Calculated properties

r2SCAN run on PdNb2Se6, 2D form finished: density of states within about 0.4 eV of the Fermi level = 0.177 states/eV per atom
PBE run on Ga5N3As2 in Cm finished: lattice constant a = 6.124 Å, lattice constant b = 3.541 Å, lattice constant c = 14.99 Å, density = 5.574 g/cm³, mean distance to the nearest neighbour = 2.093 Å, mean distance from N to its 4 nearest neighbours = 2.080 Å
PBEsol run on PbCaH4 in Pmn2_1, orthorhombic, (100) surface, 5.4 Å slab finished: surface energy = 0.51 J/m²
PBEsol run on cubic ReO3 in Pm-3m, cubic, neutral vacant O site, supercell size: 32 atoms finished: mean outward shift of the defect site's first shell of neighbours = 0.019 Å, largest shift of a host atom = 0.074 Å
PET-MAD-S 1.6 (machine-learned potential) run on Ga4AlP5 in I-4m2, tetragonal finished: formation energy = -0.56 eV per atom
HSE06@PBE run on In2PAs in P3m1, trigonal, (11-20) surface, 6.3 Å slab finished: calculated smallest direct gap = 1.942 eV
PET-OMat-S (machine-learned potential) run on B2 MgAg in Pm-3m, cubic finished: volume = 18.5 Å³ per atom [experimental value: volume 17.64 Å³/atom (diffraction)]
LDA run on zinc-blende GaSb in F-43m finished: volume = 27.6 Å³ per atom
LDA run on BN in P-6m2, hexagonal, neutral vacant B site (site 2 of 2), supercell size: 48 atoms finished: calculated widest gap near the Fermi level = 2.954 eV, calculated gap between filled and empty levels = 0.000 eV [experimental value: undoped BN (P-6m2): optical gap 6.04 eV (deep-UV cryogenic micro-photoluminescence of the exciton)]
PBE+U run on Li2TaNbO6 in R3, rhombohedral, Na-on-Li substitution (site 1 of 2), 1-in-8 replacement finished: calculated widest gap near the Fermi level = 3.369 eV, calculated gap between filled and empty levels = 3.369 eV
PET-OMAD-S (machine-learned potential) run on C15 HfW2, Ti-on-Hf substitution, 1-in-8 replacement finished: substitution energy = 0.64 eV
PET-MAD-S 1.6+D3(BJ) (machine-learned potential) run on Cs3Cd2PbF9 in P-3m1 finished: bulk modulus = 57 GPa
PBEsol run on Ge2N2O in Cmc2_1, orthorhombic, (010) surface, 5.8 Å slab finished: surface energy = 1.62 J/m²
PBEsol run on TiTa2NbO8 in Imm2, orthorhombic, (010) surface, 6.9 Å slab finished: density of states within about 0.2 eV of the Fermi level = 0.547 states/eV per atom, spin polarisation near the Fermi level = 13.97 %
WC run on Ga2AlAsSb2 in P2_1, monoclinic, Ge-on-Ga substitution (next to 4 Sb), 1-in-8 replacement (remark: doubtful: it includes the strain energy of another functional's geometry) finished: substitution energy = 0.83 eV
SevenNet-0 (machine-learned potential) run on α-WSi2, (001) surface, 7.8 Å slab finished: surface energy = 1.24 J/m²
WC run on AgAu in P4/mmm, tetragonal finished: bulk modulus = 157 GPa
PBEsol run on Bi3SbSe6, neutral Se vacancy (site 1 of 6) in a sheet, 20-atom cell finished: height between the outermost atoms = 6.904 Å, mean outward shift of the defect site's first shell of neighbours = -0.073 Å, largest shift of a host atom = 0.181 Å
HSE06 run on Sc2AlN3, film with its surfaces parallel to the (10-10) planes, ~8 Å slab cut parallel to {211} of the cubic parent structure, with Lu occupying the outermost Sc sites finished: calculated band gap = 1.22 eV
PBEsol run on Cu2ZnGeTe4 in I-4, tetragonal, neutral Ge antisite on the Zn site, biaxial ε_∥ = +0.8% on (001), 40 atoms/cell (remark: doubtful: the moment doesn't fit the electron count, so bands are partly filled on this k-mesh) finished: calculated gap between filled and empty levels = 0.000 eV
r2SCAN run on YSc5N6 in P2/m, monoclinic finished: lattice constant a = 5.611 Å, lattice constant b = 3.238 Å, lattice constant c = 7.931 Å
revTPSS run on GeSi2N4 in P2_1/m, monoclinic, (010) surface, 4.5 Å slab (remark: doubtful: it includes the strain energy of another functional's geometry) finished: surface energy = 2.62 J/m²
MS2 run on CdTe, film with its surfaces parallel to the (110) planes, thickness ≈ 14 Å, Se substituted for the outermost Te finished: electron affinity = 4.18 eV
LDA run on Li2AgGe in Fm-3m, cubic, (110) surface, 8.7 Å slab finished: work function = 3.31 eV
PET-OMAD-S (machine-learned potential) run on rutile-type WO2, (100) surface, 10.0 Å slab finished: surface energy = 1.66 J/m²
PBE run on NbWO4, (010) film, about 11 Å thick ({110} on the underlying tetragonal axes), with Se for the outermost O finished: mean distance to the nearest neighbour = 2.058 Å, height between the outermost atoms = 11.69 Å, distance from a replaced site to the nearest atom of the rest of the film = 2.607 Å
PBEsol run on HfO2 in P42/nmc, (100) surface, 7.2 Å film finished: ionization potential = 5.96 eV
PET-OMAD-S+D3(BJ) (machine-learned potential) run on Ga2AlAs3 in Cm, monoclinic, Sn-on-Ga substitution, 1-in-10 replacement finished: substitution energy = 0.63 eV
PBE run on PtPdSi in F-43m, cubic, Cu-on-Pd substitution, 1-in-8 replacement finished: density of states within about 0.4 eV of the Fermi level = 0.407 states/eV per atom
r2SCAN run on RuB2 in Pmmn, orthorhombic finished: lattice constant a = 2.870 Å, lattice constant b = 4.646 Å, lattice constant c = 4.040 Å [experimental value: a = 4.645, b = 2.865, c = 4.046 Å (orthorhombic layered, puckered boron honeycomb, powder x-ray diffraction, on the paper's own axes)]
HSE06@PBE run on K4HgP2 in R-3m, (11-20) surface, 8.4 Å film finished: calculated smallest direct gap = 0.953 eV
PBEsol run on In7AlN8 in P-42m, tetragonal, Hg-on-In substitution (site 3 of 4), 14.3% Hg substitution finished: calculated gap between filled and empty levels = 0.000 eV